Task: estimate the rVV10 result for 1T-SiTe2 [P-3m1] (-3% uniaxial strain along [11-20]).
Answer: mean atomic volume 28 Å³ per atom

Q: What does rVV10 give for MoReS4 [Pmmn]?
A: The mean atomic volume is 18 Å³ per atom.

Task: estimate the r²SCAN result for LaY2RhPd2Al3 [#38] (+3% uniaxial strain along [001]).
Answer: mean atomic volume 20 Å³ per atom

Task: estimate the r²SCAN result for LaIrSi [#198] (at 0.5 GPa).
Answer: mean atomic volume 22 Å³ per atom
In experiments on LaIrSi (P213) at ambient pressure, the volume is 21.47 Å³/atom (diffraction).